First-principles data

According to r²SCAN+D4, LaAgOS in No. 129 has a total magnetic moment per atom of 0.0 μB/atom.
At the DFT-HSE06 level, CoMoO₅P in No. 74 shows a HSE06 band gap of 2.78 eV.
At the DFT-r2SCAN level, BeP₂O₆ in No. 122 shows a theoretical bandgap energy of 7.1 eV.
According to r²SCAN+rVV10, FeMnCs₂Cl₆ in No. 164 has a cell volume per atom of 27 A^3/atom.
According to r²SCAN+rVV10, Nb₃CsO₂N₄ in No. 71 has a bulk modulus B of 82 GPa.
At the DFT-r2SCAN level, CuMg₄La in No. 189 shows a formation enthalpy of -0.1 eV atom⁻¹.
At the PBEsol+DMFT at 600 K level, Rb2MnCl6 in Fm-3m shows a magnetic-ion contribution to the states at the poorer edge of that gap of 13 %.
At the DFT-r2SCAN level, BeSeO4 in I-4 shows a theoretical bandgap energy of 5.2 eV.
At the DFT-PBE level, TiCrCl₈ in No. 216 shows a formation enthalpy of -1.3 eV atom⁻¹.
According to DFT-PBE, TaRb₃Te₄ in No. 217 (non-spin-polarized) has a cell volume per atom of 45 A^3/atom.
According to DFT-HSE06, YBiI6 in P312 has a theoretical bandgap energy of 3.2 eV.
According to r²SCAN+U, MnNi₂TeO₆ in No. 146 has a highest magnetic moment on any atom of 4.11 Bohr magnetons, a net magnetization of 0.11 T and an energy of the lowest non-ferromagnetic order relative to the ferromagnetic state of -26 meV per magnetic atom.
Experimentally, TlBr (Pm-3m) has a volume of 31.52 Å³/atom (diffraction). At the DFT-PBE level, TlBr in No. 148 shows a cell volume per atom of 46 A^3/atom.
At the DFT-r2SCAN level, CuMnGe in No. 216 shows a total magnetic moment per atom of 1.3 μB/atom.
At the DFT-PBE level, ReMo₂W₂C₅ in No. 5 (non-spin-polarized) shows a formation enthalpy of -0.1 eV atom⁻¹.
At the DFT-r2SCAN level, AgPbI3 in C2/m shows a cell volume per atom of 41 A^3/atom.